DFT results

We ran GAM on intermetallic CoPt3Ni3 (11-20) (R3m) (slab thickness = 6.6 Å) and found that its magnetic moment is 0.80 μB per atom.
Measurements on undoped BaFe2P2O8 (R-3) find an optical gap of 1.5 eV (optical spectroscopy). We ran DFT-r2SCAN on Sn replacing P (Sn_{P}) in BaFe2P2O8 (R-3) (with 25% tin) and found that its calculated widest gap near the Fermi level is 0.635 eV.
When a (100)-oriented surface of TaMoSi (tantalum molybdenum silicide) (Pnma) (slab thickness = 10.2 Å) is calculated with DFT-PBEsol, the density of states within about 0.2 eV of the Fermi level is 0.746 states/eV per atom.
We ran r2SCAN+rVV10 on the neutral O vacancy (V_{O}) (site 1 of 4) in monazite-type CaSO4 (P21/c) (calculated in a cell of 24 atoms) and found that its calculated widest gap near the Fermi level is 5.622 eV and its calculated gap between filled and empty levels is 5.622 eV.
When SrCrF6 (strontium chromium fluoride) (R-3m) is calculated with MS0, the largest spin moment on one atom is 1.992 μB.
When intermetallic V7Cr (100) (I4/mmm) (slab thickness = 8.3 Å) is calculated with DFT-HSE06 (remark: doubtful: it includes the strain energy of another functional's geometry), the surface energy is 2.66 J/m².
We ran DFT (LDA) on I replacing Te (I_{Te}) (next to 1 Ag and 3 Pt) in Pt3Ag3Te8 (platinum silver telluride) (R-3m) (1 of 16 replaced) and found that its density of states within about 0.4 eV of the Fermi level is 0.567 states/eV per atom.
In the lab, CuInS2 (chalcopyrite, I-42d) shows a band gap of 1.5 eV. When CuInS2 (copper indium sulfide) (R3m) is calculated with DFT (LDA), the calculated band gap is 0.00 eV.
We ran rVV10 on a sheet of Sr2TeBr2 (R-3m) (1 layer) and found that its ionization energy is 5.91 eV.
When the (100) surface of Pb4SnSe5 (C2/m) (18.6 Å film) is calculated with DFT-PBEsol, the ionization energy is 4.34 eV.
When a (0001)-oriented film of intermetallic Ta2Nb5 (parent-cubic {111} orientation, thickness of about 13 Å, with replacement of the outermost tantalum by molybdenum) is calculated with HISS, the work function is 4.15 eV.
We ran PBEsol+DMFT on the (110) surface of NbPd (P4/mmm) (9.8 Å film) and found that its largest lasting moment of a d shell in the paramagnet is 0.323 μB, its largest instantaneous moment of a d shell is 1.835 μB and its mass enhancement of the quasiparticles is 1.172.
We ran DFT-r2SCAN on Al replacing Zn (Al_{Zn}) (site 1 of 3) in intermetallic Sr2Pt3Zn4In (C222) (1 of 12 replaced) and found that its lattice constant a is 5.960 Å, its lattice constant b is 5.986 Å, its lattice constant c is 11.37 Å, its mean distance from the doped site to its 4 nearest neighbours is 2.509 Å and its change in volume per atom is 0.161 %.
When Mg substituting for In in HfPd2In (P4/mmm) (under +1.6% of biaxial strain in the (001) plane (on the ordered crystal's own axes), 1 in 8) is calculated with SOGGA11 (remark: doubtful: it includes the strain energy of another functional's geometry), the substitution energy is -0.42 eV.
When intermetallic V5WRu4 (P4/mmm) is calculated with SevenNet-l3i5 (machine-learned potential), the lowest optical phonon at the zone centre (negative if imaginary) is -61.18 cm⁻¹.
We ran PET-OMat-S (machine-learned potential) on RhBiS2 (rhodium bismuth sulfide) (R-3m) and found that its elastic constant C44 is 3.43 GPa and its Poisson's ratio (Hill average) is 0.400.